Within PET-OMat-S (machine-learned potential), Ga₂Al₂PAs₃ (space group Cm) is found to have a volume per atom of 23 Å3/atom.

Within GGA-PBE, In₄GaBi₅ (space group R3m) (+2.25% biaxial strain in the (0001) plane) is found to have a volume per atom of 40 Å3/atom.

Within r²SCAN, Fe₆PtAu (space group P4/mmm) is found to have a DOS within ~0.2 eV of EF of 0.954 states/eV per atom, a spin polarisation near the Fermi level of -72.75 % and a maximum spin magnetic moment on a single atom of 2.978 Bohr magnetons.

Within LDA (VWN), ZrTi3Si3Ge (space group Pm) (-1.2% biaxial strain in the (001) plane) is found to have a DOS within ~0.2 eV of EF of 0.320 states/eV per atom.

When NiGe (Pnma) is measured, a = 5.4, b = 3.45, c = 5.85 Å (powder, X-ray diffraction, on the paper's own axes). orthorhombic NiGe (space group Pnma) was studied in GGA-PBEsol, where its volumetric mass density equals 8.331 g/cm³, its mean NN distance equals 2.322 Å, its cell parameter a equals 5.316 Å, its b equals 3.436 Å, its c lattice constant equals 5.733 Å and its average of the 6 shortest interatomic distances from the Ni site equals 2.405 Å.

Within GGA-PBE, PdAg₅Sn₂ (space group Pmm2) (+3% biaxial strain in the (100) plane) is found to have an average in-plane stress (tensile positive) of 3.237 GPa.

Within PET-OMAD-S (machine-learned potential), Y₃Sc₂InP₆ (space group P3m1) is found to have a VRH shear modulus G of 44.20 GPa, an isotropic Young's modulus in the Voigt–Reuss–Hill (VRH) scheme of 113.8 GPa, a stiffness matrix element C11 of 155.2 GPa, a stiffness matrix element C12 of 52.19 GPa, a stiffness matrix element C13 of 60.87 GPa and a stiffness matrix element C33 of 143.7 GPa.

Within GGA-PBEsol, KMgScN2 (space group P-4m2) (at 3 GPa) is found to have a volume per atom of 18 Å3/atom.

Within HSE, Li₂CoTiO₄ (space group P1) (Cm order) (remark: doubtful: it includes the strain energy of another functional's geometry) is found to have an energy relative to the ordered C2/m structure of -88.62 meV atom⁻¹.

Within SevenNet-0 (machine-learned potential), CsCl-type ZrRh is found to have a stiffness matrix element C11 of 156.6 GPa, a stiffness matrix element C12 of 168.5 GPa and a stiffness matrix element C44 of 31.91 GPa.

Within GGA-PBE, Pb₂SnZrO₆ (space group Fm3̄m) is found to have a calculated energy gap of 2.5 eV.

In the lab, unstrained SiC (phase not stated) shows an electronic permittivity of 6.7 (table mostly at 300 K), a refractive index of 2.67 (at 589 nm) and a size of the birefringence of 0.043 (visible). Within GGA-PBEsol, silicon carbide (SiC) (space group P3m1) (+3% uniaxial strain along [0001], other dimensions held) is found to have a softest optical mode frequency at q = 0 (negative if unstable) of 161.5 cm^-1, an average high-frequency dielectric constant of 7.270, a n∞ (orientational average) of 2.696 and a birefringence (ne − no) of 0.089.

Within GGA-PBE, MnCoPtNi (space group Pmmm) is found to have a magnetic moment per atom of 1.1 μ_B/atom.

NiZnSb (space group F4̄3m) (+0.5% uniaxial strain along [111]) was studied in DFT-LDA, where its DOS within ~0.2 eV of EF equals 0.373 states/eV per atom and its Fermi velocity averaged over the Fermi surface equals 8.476 10⁵ m/s.

Experimentally, Mo0.5W0.5Se2 (monolayer, P63/mmc) has an optical gap of 1.65 eV (monolayer, 12 K, photoluminescence). WMoSe4 (space group Pmma) (+3% biaxial strain in the (100) plane, other dimensions held) was studied in GFN1-xTB (tight binding), where its calculated energy gap equals 1.0 eV.

Within r²SCAN, AgGaSeTe (space group Cm) is found to have a minimum first-shell distance around Te of 2.778 Å and a longest Te–neighbour distance in the first coordination sphere of 3.253 Å.

Within BLYP, dipotassium disulfide (KS) (space group P6₃/mmc) is found to have a hole eff. mass (directional harmonic avg.) of 1.308 m_e.

In the lab, GaSb (F-43m) shows a bulk modulus of 56 GPa (polycrystal, 298 K). Within LAK, zinc-blende GaSb (space group F-43m) is found to have a bulk modulus B0 of 53 GPa.

A sheet of Sb2Se2Te (+1.5% biaxial strain in its plane) was studied in r²SCAN, where its total energy per atom referenced to zero strain equals 3.424 meV atom⁻¹ and its mean in-plane 2D stress (positive = tensile) equals 1.295 N/m.

HfZrTi₂O₈ (space group P4̄m2) (-1.6% biaxial strain in the (110) plane) was studied in PET-OMAD-S (machine-learned potential), where its volume per atom equals 12 Å3/atom.

RuTaO₄ (space group P2₁/c) was studied in GGA-PBE (remark: doubtful), where its DOS within ~0.4 eV of EF equals 0.529 states/eV per atom and its spin polarisation near the Fermi level equals -33.34 %.

PtPb3Se2Te2 (space group Pm) was studied in r2SCANh, where its calculated direct gap Eg,dir equals 0.897 eV.

Within GGA-PBEsol, Co₃Pd₂Si₁₀ (space group C2/m) is found to have an average of the 8 shortest interatomic distances from the Pd site of 2.465 Å.

Within GGA-PBEsol, Li₂PdIn (space group F4̄3m) (on the lattice of Li2PdAl) (remark: without LO-TO splitting) is found to have a highest phonon wavenumber at q = 0 (without LO–TO splitting) of 448 cm^-1.